[HSE06 hybrid DFT] LaTiGe3 (P63/mmc), Gd substituting for La, 1 in 6: substitution energy = 0.65 eV
[PBEsol+DMFT] Zr3NbC2N2 (R-3m), Ta-on-Nb substitution, 1 out of 4: largest lasting moment of a d shell in the paramagnet = 0.000 μB, largest instantaneous moment of a d shell = 1.655 μB
[DFT (PBEsol)] UWB4 (Cmmm), neutral W vacancy, cell size N_atoms = 24: mean outward shift of the defect site's first shell of neighbours = -0.028 Å, largest shift of a host atom = 0.118 Å
[DFT (PBEsol)] BaCaZnN2 (I4mm): calculated band gap = 0.60 eV
[HSE06 hybrid DFT] B5P2AsSb2 (Imm2), (0 1 0) facet, t_film = 6.8 Å (remark: doubtful: it includes the strain energy of another functional's geometry): surface energy = 1.45 J/m²
[rev-vdW-DF2] ZrMo2O8 (C2/m): volume = 15.0 Å³ per atom [experiment: ZrMo2O8 (C2/c): volume = 13.00 Å³/atom (diffraction)]
[DFT (PBEsol)] BaCdS2 (Pnma), (001) surface, 6.9 Å film: surface energy = 0.48 J/m²
[HSE06 hybrid DFT] Sc4S (R-3m), (10-11) facet, t_film = 5.8 Å: calculated band gap = 0.00 eV